A germanium substitutional on gallium (site 5 of 5) in InGa5P2As4 in P3m1 (1/15 substitution) was studied in PBE+D3 (remark: doubtful), where its net spin moment of the cell equals 0.359 μB and its largest spin moment on one atom equals 0.053 μB. Within LDA, a nitrogen substitutional on sulfur in Ge2STe in R3m (25% N-doped) is found to have a theoretical widest gap near the Fermi level of 0.323 eV and a theoretical gap between filled and empty levels of 0.000 eV. Within PBE, the (010) surface of TaNbP4 in Cm (8.2 Å film) is found to have a work function of 4.47 eV. Within PET-OMat-S (machine-learned potential), pyrite-type PtBi2 is found to have a volume of 26.6 Å³/atom. In experiments on PtBi2 (Pa-3), the volume is 25.08 Å³/atom (diffraction). A neutral Ti vacancy in TiMo3N4 in P-6m2 (32-atom cell, from the pure elements) was studied in PBEsol, where its formation energy equals 3.66 eV. Within optB86b-vdW, a 2D sheet of portlandite (CaH2O2) (4 layers thick) is found to have an electron affinity of 1.53 eV. Within SevenNet-l3i5 (machine-learned potential), ThAsTe in P4/nmm is found to have a volume of 27.6 Å³/atom. A (111) slab of L12 Fe3Pd (6.4 Å thick) was studied in vdW-DF, where its work function equals 4.63 eV. A (11-20) slab of delta-AuSn (8.6 Å thick) was studied in LDA (VWN) (remark: doubtful: it includes the strain energy of another functional's geometry), where its surface energy equals 0.87 J/m2. A (001) slab of ScBN2 in C2/m (4.9 Å thick) was studied in PBE, where its density of states within about 0.2 eV of the Fermi level equals 0.152 states/eV per atom. A (100) slab of CoPdSi2 in P21 (4.6 Å thick) was studied in PBEsol, where its density of states within about 0.2 eV of the Fermi level equals 0.523 states/eV per atom. Sr2TiSnO6 in I4/m was studied in PBE0, where its theoretical smallest direct gap equals 5.272 eV. A (100) slab of K4NaCl5 in C2/m (19.1 Å thick) was studied in PBE+D3(BJ) (remark: doubtful: it includes the strain energy of another functional's geometry), where its surface energy equals 0.47 J/m2. Within r2SCAN, a (11-20) slab of Ni2AuIn2 in P3m1 (4.3 Å thick) is found to have a density of states within about 0.2 eV of the Fermi level of 0.634 states/eV per atom. Within PBE, Mg4Se3S in Pm-3m is found to have a highest zone-centre vibration of the computed cell of 228.4 cm⁻¹ and an energy of mixing from MgS and MgSe in the Fm-3m structure of 16.22 meV/atom. A neutral nitrogen vacancy (next to 2 Nb and 4 Ta) in TaNb2N3 in Amm2 (pure-element reservoirs, 30-atom supercell) was studied in PBE (remark: doubtful: it includes the strain energy of another functional's geometry), where its formation energy equals 4.91 eV. A neutral mercury vacancy in PbHgS2 in R3m (pure-element reservoirs, 28-atom supercell) was studied in PBEsol, where its formation energy equals 2.01 eV. A 2D sheet of HfZr2TaS8 was studied in r2SCAN (remark: doubtful), where its density of states within about 0.4 eV of the Fermi level equals 0.306 states/eV per atom. Within PBEsol, a tungsten substitutional on molybdenum in LiMoC2 in R-3m (1/7 substitution) is found to have a density of states within about 0.4 eV of the Fermi level of 0.369 states/eV per atom. The (11-20) surface of GaAlP2 in P3m1 (7.7 Å film) was studied in CHGNet 0.3.0 (machine-learned potential), where its surface energy equals 0.44 J/m2. FeCoNi in Imm2 was studied in PBEsol, where its density of states within about 0.2 eV of the Fermi level equals 1.123 states/eV per atom, its mean Fermi velocity equals 2.480 10⁵ m/s, its spin polarisation near the Fermi level equals -66.19 % and its largest spin moment on one atom equals 2.498 μB. Within PET-OMat-S (machine-learned potential), MnFe3 in Cmmm is found to have a shear modulus (Hill average) of 80.80 GPa, a Young's modulus (Hill average) of 207.7 GPa, a Poisson's ratio (Hill average) of 0.285, a longitudinal speed of sound in a polycrystal of 5.728 km/s, a transverse speed of sound in a polycrystal of 3.139 km/s and an elastic Debye temperature of 464.9 K. Within PBE+D3(BJ), a 2D sheet of VSn3S8 in P-3m1 (1L nanosheet) (remark: doubtful: the cell's symmetry or starting geometry may have kept it from a lower structure) is found to have a cleavage energy of 0.38 J/m2. A nitrogen substitutional on carbon in HfMoC in P3m1 (1/9 substitution) was studied in RPBE (remark: doubtful: it includes the strain energy of another functional's geometry), where its substitution energy equals -0.84 eV. Within PBEsol, Li16Nb2P8O in R-3 is found to have a mean electron effective mass of 0.75 m_e. A neutral antimony vacancy (next to 3 Se and 3 Te) in GeSb2Se2Te2 in R3m (28-atom supercell) was studied in rev-vdW-DF2, where its mean outward shift of the defect site's first shell of neighbours equals -0.027 Å and its largest shift of a host atom equals 0.288 Å. Ga2CO in P3m1 was studied in PBEsol, where its lowest optical phonon at the zone centre (negative if imaginary) equals 112.4 cm⁻¹. Within PBEsol+D3(BJ), an antimony substitutional on selenium (site 1 of 3) in Zn6S2Se3Te in P3m1 (1/9 substitution) is found to have a theoretical gap between filled and empty levels of 0.000 eV. Within LDA, ilmenite CdSnO3 is found to have a formation energy of -1.77 eV/atom. Within r2SCAN, a neutral Cd vacancy (next to 3 Se and 1 Te) in Cd2SeTe in R3m (28-atom cell, from the pure elements) is found to have a formation energy of 3.23 eV. Within BLYP, a 2D sheet of In2BrCl (remark: doubtful: the cell and its end members may not have kept one structure) is found to have an energy of mixing from InCl and InBr as such sheets of 5.866 meV/atom. A (010) slab of GeSi2N4 in P21/m (4.5 Å thick) was studied in HSE06@PBE, where its theoretical band gap equals 1.76 eV.